Computed values

formula  space group  system  method  V/N [Å³ per atom]  measured
cristobalite-like boron phosphate  -  +1% (001) biaxial strain  PET-OMat-S (machine-learned potential)  11.2  unstrained BPO4 (I-4): volume 10.38 Å³/atom (diffraction)
rock-salt tin arsenide  Fm-3m  -  PET-OMat-S (machine-learned potential)  24.3  -
antifluorite sodium selenide  -  +2% (001) biaxial strain  PBE+D3(BJ)  26.3  unstrained Na2Se (Fm-3m): volume 26.31 Å³/atom (diffraction)
trigonal ordered Sc0.5In0.5N  P3m1  -  PET-MAD-S 1.6 (machine-learned potential)  15.0  -
wurtzite ZnS  P63mc  at 2.5 GPa  PBEsol  18.7  ZnS (P63mc) at ambient pressure: volume 19.81 Å³/atom (diffraction)
D022 niobium trialuminide  I4/mmm  -  PET-MAD-S 1.6 (machine-learned potential)  15.8  -
Ir (iridium)  -  +1.5% (001) biaxial strain  GFN1-xTB (tight binding)  15.5  unstrained Ir (Fm-3m): volume 14.15 Å³/atom (diffraction)
tetragonal Ge2Sn  I4_1/amd  -  LDA  25.9  -